When ScInS2 in P63/mmc (-1.5% biaxial strain in the (0001) plane) is calculated with HSE, the unit-cell edge length a is 3.682 Å, the unit-cell parameter c is 15.05 Å, the volumetric mass density is 4.210 g cm⁻³, the nearest-neighbor distance averaged over all atoms is 2.716 Å, the shortest center-to-vertex distance in the S coordination polyhedron is 2.575 Å and the maximum first-shell bond length around sulfur is 2.575 Å.
When TaAu3 in P4/mmm is calculated with AM05, the average DOS within approximately ±0.2 eV of the Fermi level is 0.549 states/eV per atom and the mean carrier speed at the Fermi energy is 6.446 10⁵ m/s.
When rhombohedral AlVCl6 in R-3 is calculated with AM05 (remark: doubtful: it includes the strain energy of another functional's geometry), the VCl3–AlCl3 mixing energy (R-3c endmembers as reference) is 21.99 meV atom⁻¹.
We ran LDA on 2H-WTe2 in P6_3/mmc (uniaxial strain ∥ [0001]: -0.8%) and found that its lowest optical phonon frequency at Γ (imaginary shown as negative) is 27.36 1/cm.
We ran HSE on monoclinic ordered In0.5Ga0.5Sb in Cm and found that its calculated bandgap energy is 0.26 eV. In the lab, In0.5Ga0.5Sb (alloy, F-43m) shows a band gap of 0.34 eV.
When tetragonal Al5Y in P4/mmm is calculated with r²SCAN, the E_form is -0.13 eV/atom.
When trigonal IrRh5Ni3 in P31m is calculated with PBEsol+DMFT, the calculated bandgap energy is 0.00 eV.
When beta-MoB in Cmcm (-0.8% biaxial strain in the (001) plane) is calculated with PBEsol+DMFT, the long-time d-shell moment in the paramagnet (maximum over sites) is 0.037 μ_B, the largest unscreened (instantaneous) d-shell local moment is 1.715 μ_B and the quasiparticle mass renormalisation is 1.085.
We ran PET-OMAD-S (machine-learned potential) on orthorhombic ordered Sc0.25Ga0.25Al0.5N in Cmmm (uniaxial strain ∥ [100]: +1.5%) and found that its lowest optical phonon frequency at Γ (imaginary shown as negative) is 174.3 1/cm.
We ran vdW-DF on cubic LiYAuAl in F-43m (remark: without LO-TO splitting) and found that its maximum zone-center phonon frequency (no LO-TO splitting) is 325 1/cm.
We ran HSE on orthorhombic ordered Mg0.2Zn0.8S0.6Te0.4 in Imm2 and found that its volumetric mass density is 4.410 g cm⁻³, its nearest-neighbor distance averaged over all atoms is 2.449 Å, its unit-cell edge length a is 4.070 Å, its cell length b is 4.098 Å, its unit-cell parameter c is 28.77 Å and its mean distance d_avg of the 4 nearest atoms from the Mg site is 2.599 Å.
When BaSrNb2O6 in Fm-3m (at 7.5 GPa) is calculated with PET-OMat-S (machine-learned potential), the average volume per atom is 13.4 A^3/atom.
When cubic ordered Mg0.75Zn0.25Se in P-43m is calculated with GGA-PBEsol (remark: without LO-TO splitting), the maximum zone-center phonon frequency (no LO-TO splitting) is 305 1/cm.
We ran HSE on cubic PdAuIn2 in Fm-3m (remark: doubtful: it includes the strain energy of another functional's geometry) and found that its E_form is -0.41 eV/atom.
We ran GGA-PBEsol on high-pressure clinoenstatite (MgSiO3) in C2/c (-1.5% equibiaxial strain in (001)) and found that its energy relative to the unstrained structure is 3.384 meV atom⁻¹ and its avg. in-plane stress (+ = tension) is -3.697 GPa.
We ran HSE on tetragonal SrSnS2 in P4/mmm and found that its average electron effective mass is 0.09 m0.
When trigonal ordered ZnS0.5Se0.5 in P3m1 (4 GPa) is calculated with GGA-PBEsol, the lowest optical phonon frequency at Γ (imaginary shown as negative) is 53.69 1/cm, the directionally averaged lattice thermal conductivity κL at 300 K is 18.43 W/mK, the κL (⊥ c, 300 K) is 19.08 W/mK, the c-axis lattice thermal conductivity at 300 K is 17.13 W/mK and the κl,avg (300 K, no isotope scattering) is 19.34 W/mK.
We ran PET-OMat-S (machine-learned potential) on trigonal ordered Ga0.5Al1.5NSb in P3m1 and found that its lowest optical phonon frequency at Γ (imaginary shown as negative) is -34.40 1/cm.
We ran PET-OMAD-S (machine-learned potential) on BiCuSeO in P4/nmm (-0.75% biaxial strain in the (001) plane) and found that its directionally averaged lattice thermal conductivity κL at 300 K is 1.760 W/mK, its κL (⊥ c, 300 K) is 2.278 W/mK, its c-axis lattice thermal conductivity at 300 K is 0.722 W/mK and its κl,avg (300 K, no isotope scattering) is 1.762 W/mK. Experiment gives BiCuSeO (P4/nmm) a thermal conductivity of 1.02 W/(m K) (undoped, literature value) and a thermal conductivity of 0.9 W/(m K) (298 K, undoped, total). Experiment gives unstrained BiCuSeO (P4/nmm) a thermal conductivity of 0.99 W/(m K).
When cubic BaF2 in Fm-3m (+1.6% biaxial strain in the (110) plane, other dimensions held) is calculated with LDA, the calculated bandgap energy is 6.33 eV. When unstrained BaF2 (Fm-3m) is measured, the band gap is 10.5 eV.
We ran GGA-PBEsol on chalcopyrite AgInS2 in I-42d and found that its lowest optical phonon frequency at Γ (imaginary shown as negative) is 33.56 1/cm.
When cubic CaMgAgY in F-43m (uniaxial strain ∥ [110]: +3.6%) is calculated with MS2, the average DOS within approximately ±0.2 eV of the Fermi level is 0.782 states/eV per atom and the mean carrier speed at the Fermi energy is 4.218 10⁵ m/s.
When α-SnS in Pnma (3 GPa) is calculated with HSE, the calculated direct band gap is 1.246 eV. Experimentally, SnS (orthorhombic alpha, Pnma) at ambient pressure has a smallest direct gap of 1.5 eV.
We ran r2SCAN+rVV10 on L21 NbRu2Al and found that its average volume per atom is 14.5 A^3/atom. Measurements on NbRu2Al (Fm-3m) find a volume of 14.43 Å³/atom (diffraction).
We ran vdW-DF3-opt2 on TaRu5Al4 in P4/mmm (remark: doubtful: it includes the strain energy of another functional's geometry) and found that its E_form is -0.64 eV/atom.
We ran GGA-PBEsol on defect chalcopyrite HgIn2Se4 and found that its unit-cell edge length a is 5.852 Å, its unit-cell parameter c is 11.55 Å, its volumetric mass density is 6.264 g cm⁻³, its nearest-neighbor distance averaged over all atoms is 2.615 Å and its mean separation ⟨d⟩ between indium and its 4 closest neighbors is 2.609 Å. When it is measured, a = 5.764, c = 11.8 Å (defect chalcopyrite, 298 K) and the density is 6.2 g/cm³.
We ran HSE06+BSE on tetragonal Ag2ScBO4 in I-4 (cell parameters taken from Ag2AlBO4) and found that its Eb (lowest direct exciton) is 0.410 eV.
We ran r²SCAN on hexagonal LaNiCuSi in P-6m2 and found that its average volume per atom is 18.1 A^3/atom.
We ran HSE on tetragonal Ti2Au4Ni2B in I4/mmm and found that its calculated bandgap energy is 0.00 eV.
When tetragonal VGeSb in I4mm is calculated with HSE, the B0 is 127 GPa.
We ran r²SCAN on orthorhombic ordered Sn0.5Ge0.5O2 in Pmn2_1 (remark: without LO-TO splitting) and found that its maximum zone-center phonon frequency (no LO-TO splitting) is 809 1/cm.
We ran MACE-MPA-0+D3(BJ) (machine-learned potential) on monoclinic K2LuAlO4 in P2/m and found that its B0 is 106 GPa.